DFT results

[HSE06] nickel niobium oxide NiNbO4 [P2/c]: theoretical band gap E_g = 1.59 eV
[PBEsol] MnS2 [Pnma], -0.8% biaxial strain in the (001) plane: theoretical band gap E_g = 0.00 eV; vs experiment: unstrained MnS2 (Pa-3): band gap 2.0 eV (approximate value quoted from Zhou et al.)
[PBEsol] ordered Na0.5Li0.5LuO2 [I-4m2] (remark: doubtful): theoretical band gap E_g = 4.52 eV
[PBEsol] silver gold sulfide Ag3AuS2 [Ibam] (remark: doubtful: the gap is so narrow that the bands may be crossed or inverted): theoretical band gap E_g = 0.07 eV
[HSE06@PBE] Cl1 Hg2 P3 [C2/c], ε = +1.6% along [100], all other strain components zero: theoretical band gap E_g = 1.60 eV
[PBE0] K2Ge2Se5 [P21/m], +2.25% shear strain between [001] and [010] (remark: doubtful: the k-points may have missed a band edge, or a crossing of bands): theoretical band gap E_g = 3.54 eV
[PBE] Ba3Mg2Zr3Sb10 [Amm2]: theoretical band gap E_g = 0.00 eV
[HSE06@PBE] O3 Si1 Zn1 [C2/m]: theoretical band gap E_g = 4.84 eV
[HSE06] AgGaS2 [Amm2]: theoretical band gap E_g = 0.00 eV; vs experiment: AgGaS2 (I-42d): band gap 2.56 eV
[HSE06@PBE] rubidium lead oxide Rb2PbO3 [Cmc21], (001) plane strained biaxially by -2%: theoretical band gap E_g = 2.70 eV
[PBEsol] gallium aluminum antimonide Ga2AlSb3 [P3m1]: theoretical band gap E_g = 0.25 eV
[GW (G0W0@LDA)] Mo1 S1 Se1 [P-3m1] (remark: doubtful): theoretical band gap E_g = 2.81 eV; vs experiment: Mo1 S1 Se1 (P3m1): optical gap 1.78 eV (film, 1 layer, 0 K, photoluminescence of the neutral exciton)
[revTPSS] NiAs-type MoN [P63/mmc], +1.5% uniaxial strain along [11-20]: theoretical band gap E_g = 0.00 eV; vs experiment: unstrained MoN (P63mc): band gap 0 eV (a metal, no gap)
[PBEsol] Ge1 S2 Se2 V1, free-standing 2D crystal, same cell size and shape as TiVS2Se2: theoretical band gap E_g = 0.00 eV
[GW (G0W0@PBE)] rubidium gold selenide RbAuSe [Cmcm], (001) plane strained biaxially by +3%: theoretical band gap E_g = 2.86 eV
[PBE] Ga1 P3 Sb2 [I-4m2], same cell size and shape as GaAl2P3: theoretical band gap E_g = 0.00 eV
[HSE06@PBE] Ge3 Si2 Sn1 [Imm2], ε_[010] = -2%, uniaxial: theoretical band gap E_g = 0.84 eV
[LDA] Br1 P1 Pb1 Ti1, free-standing 2D crystal, same cell size and shape as ZrPbPBr: theoretical band gap E_g = 0.00 eV
[PBE] SnC [P3m1]: theoretical band gap E_g = 0.68 eV
[r²SCAN+rVV10] Ta2Nb3N5 [C2/m], at 4 GPa: theoretical band gap E_g = 0.00 eV
[PBE] ordered Ge0.25Si0.75 [R3m]: theoretical band gap E_g = 0.52 eV
[PBE] niobium zirconium oxide NbZr3O8 [P-4m2]: theoretical band gap E_g = 0.00 eV
[HSE06@PBE] yttrium tantalum oxide YTaO4 [P21/c]: theoretical band gap E_g = 5.63 eV; vs experiment: YTaO4 (phase not stated): optical gap 5.0 eV (luminescence excitation spectrum)
[PBEsol] RhCo2Ni [Pmm2], +2.4% uniaxial strain along [010]: theoretical band gap E_g = 0.00 eV
[PW91] wurtzite ZnTe [P63mc]: theoretical band gap E_g = 1.05 eV; vs experiment: ZnTe (P63mc): band gap 2.3 eV (nanostructure, micro-photoluminescence of single nanowires at room temperature)
[PBEsol] LiVO2 [I41/amd]: theoretical band gap E_g = 0.00 eV
[LDA] hafnium tin oxide HfSn3O8 [P-42m], under 6 GPa: theoretical band gap E_g = 1.98 eV
[PBEsol] manganese cobalt nickel germanide Mn3Co2NiGe6 [Cmmm]: theoretical band gap E_g = 0.00 eV
[LDA] N2 Si1 Zn1 [P3m1]: theoretical band gap E_g = 1.01 eV
[HSE06@PBE] PbSiN2 [P3m1], +1% biaxial strain in the (0001) plane, other dimensions held: theoretical band gap E_g = 1.46 eV
[r2SCAN] molybdenum boride MoB4 [Pnnm], same cell size and shape as CrB4: theoretical band gap E_g = 0.00 eV
[PBEsol] CoNiIn [P3m1], on the lattice of CoNiGe: theoretical band gap E_g = 0.00 eV